First-principles data

We ran r2SCAN meta-GGA on AgCu5 [No. 123] and found that its density of states within about 0.2 eV of the Fermi level is 0.286 states/eV per atom, its Drude plasma energy (mean over directions) is 8.736 eV, its Drude plasma energy (in the basal plane) is 8.780 eV, its Drude plasma energy (along c) is 8.647 eV, its resistivity times mean free path, ρλ (mean over directions) is 7.364 10⁻¹⁶ Ω m² and its resistivity times mean free path, ρλ (in the basal plane) is 7.148 10⁻¹⁶ Ω m².
We ran DFT (PBEsol) on SrAgBi [No. 109] (under 1 GPa) and found that its density of states within about 0.2 eV of the Fermi level is 0.344 states/eV per atom.
When rock-salt zirconium mononitride ((111) biaxial strain, ε = -1.5%) is calculated with r2SCAN+D3(BJ), the density of states within about 0.2 eV of the Fermi level is 0.312 states/eV per atom, the mean Fermi velocity is 10.48 10⁵ m/s, the Drude plasma energy (mean over directions) is 8.899 eV, the Drude plasma energy (in the basal plane) is 8.911 eV, the Drude plasma energy (along c) is 8.876 eV and the resistivity times mean free path, ρλ (mean over directions) is 6.824 10⁻¹⁶ Ω m². Measurements on ZrN (Fm-3m) find a plasma energy of 8.08 eV (film, Drude-Lorentz fit to a published dielectric function) and a plasma energy of 7.35 eV (film, 295 K, Drude-Lorentz fit to published optical spectra).
When 1T-VSe2 [P-3m1] is calculated with DFT-LDA, the density of states within about 0.2 eV of the Fermi level is 0.747 states/eV per atom, the mean Fermi velocity is 3.257 10⁵ m/s, the largest spin moment on one atom is 0.000 μB and the spin polarisation near the Fermi level is 0.88 %.
We ran DFT (PBEsol) on NiPSe [Pmn21] and found that its density of states within about 0.2 eV of the Fermi level is 0.540 states/eV per atom, its shear modulus (Hill average) is 55.55 GPa, its Young's modulus (Hill average) is 146.0 GPa, its Poisson's ratio (Hill average) is 0.314, its longitudinal speed of sound in a polycrystal is 5.813 km/s and its transverse speed of sound in a polycrystal is 3.026 km/s.
We ran DFT-LDA on In2Al2PSb3 [No. 156] and found that its density of states within about 0.2 eV of the Fermi level is 0.065 states/eV per atom.
We ran AM05 on LaLu2Cu [No. 99] and found that its density of states within about 0.2 eV of the Fermi level is 1.441 states/eV per atom and its mean Fermi velocity is 2.390 10⁵ m/s.
We ran r2SCAN+SOC on TaWTi2C4 [No. 156] and found that its density of states within about 0.2 eV of the Fermi level is 0.490 states/eV per atom.